First-principles data

1. L10 iron platinum (P4/mmm): HSE12s D(E) averaged from about 0.2 eV below to about 0.2 eV above E_F 0.339 states/eV per atom, spin polarization near the Fermi level -42.97 %, maximum spin magnetic moment on a single atom 3.613 μB; vs experiment: ordered moment = 2.8 μB (for Fe, by neutron diffraction, on a bulk sample)
2. cubic FeTaF6 (Fm-3m): r²SCAN D(E) averaged from about 0.2 eV below to about 0.2 eV above E_F 0.615 states/eV per atom, spin polarization near the Fermi level -100 %, maximum spin magnetic moment on a single atom 3.471 μB
3. AlSb (P42/mnm), -0.5% uniaxial strain along [110]: HSE06 theoretical band gap E_g 1.30 eV; vs experiment: unstrained AlSb (phase not stated): band gap = 1.6 eV (indirect, approximate absorption edge, optical absorption)
4. orthorhombic Zn2HgSe3 (I212121): PBEsol formation energy from the elements -0.38 eV atom⁻¹
5. orthorhombic ordered CaZnSi0.25Ge0.75 (Imm2): r²SCAN average volume per atom 21.5 A^3/atom
6. chalcopyrite cadmium silicon diarsenide: PET-OMAD-S (machine-learned potential) formation energy from the elements -0.10 eV atom⁻¹; vs experiment: formation enthalpy = -74.5 kJ/mol
7. CsRbBr2F2 (I4mm): r²SCAN orientationally averaged electronic relative permittivity ε_r,∞ 2.716, static refractive index n(0) averaged over directions 1.648, optical birefringence (extraordinary minus ordinary) 0.400
8. tetragonal ordered Cs0.5K0.5HI2 (I422): r²SCAN calculated density 3.583 g/cm³, average distance from each atom to its closest neighbor 2.400 angstrom, lattice parameter a 8.252 angstrom, lattice parameter c 9.280 angstrom, average of the 8 shortest interatomic distances from the K site 3.860 angstrom
9. tetragonal CeSnO4 (P4/mmm): r²SCAN (remark: without LO-TO splitting) highest phonon wavenumber at q = 0 (without LO–TO splitting) 621 cm^-1
10. monoclinic LuScAl4S8 (C2/m), lattice fixed to that of LuScIn4S8: r²SCAN lowest zone-center optical phonon frequency (negative if imaginary) -43.01 cm^-1
11. chalcopyrite CuInSe2 (I-42d): PET-OMAD-S (machine-learned potential) (remark: without LO-TO splitting) highest phonon wavenumber at q = 0 (without LO–TO splitting) 208 cm^-1; vs experiment: highest zone-centre phonon = 212 cm⁻¹ (unpolarised far-infrared reflectivity)
12. tetragonal Sn7Sb (I-42m), lattice fixed to that of Sn7Ge: LDA D(E) averaged from about 0.2 eV below to about 0.2 eV above E_F 0.411 states/eV per atom
13. Sn3SiGe4 (R3m): r²SCAN (remark: without LO-TO splitting) highest phonon wavenumber at q = 0 (without LO–TO splitting) 367 cm^-1
14. orthorhombic Ga2AlSb3 (Cmc21): PET-OMat-S (machine-learned potential) mean κ_lat (T = 300 K) 23.57 W/m-K, isotropic average of the lattice thermal conductivity tensor at 300 K in the absence of isotopic disorder 23.97 W/m-K
15. CIN (R3m), at 1 GPa: vdW-DF2 theoretical band gap E_g 3.86 eV
16. triclinic ZnC4H4SeS3 (P1): PBEsol average volume per atom 16.8 A^3/atom
17. Mg2CdO3 (P-3m1), -0.8% biaxial strain in the (10-10) plane: PBEsol (remark: without LO-TO splitting) highest phonon wavenumber at q = 0 (without LO–TO splitting) 586 cm^-1
18. orthorhombic NbW2Mo3 (Amm2): PBEsol bulk modulus 278 GPa
19. rock-salt caesium fluoride: GW (G0W0 from r²SCAN) theoretical band gap E_g 8.42 eV; vs experiment: band gap = 9.9 eV
20. tetragonal Rh2PtSn (P4/mmm): HSE06 D(E) averaged from about 0.2 eV below to about 0.2 eV above E_F 0.489 states/eV per atom, average Fermi velocity 4.999 10⁵ m/s
21. triclinic ZnYGaSe2STe (P1): r²SCAN (remark: doubtful: it relaxed to a cell whose proportions differ from the given one's by over 8%) bulk modulus 32 GPa
22. cubic ZnPd2Cu (Fm-3m): HSE03 (remark: without LO-TO splitting) highest phonon wavenumber at q = 0 (without LO–TO splitting) 204 cm^-1
23. orthorhombic Sc4Ga3N7 (Immm): PET-OMat-S+D3(BJ) (machine-learned potential) bulk modulus 207 GPa
24. tetragonal gallium orthoniobate (I-4): PBEsol (remark: doubtful) electron effective mass 0.89 m_e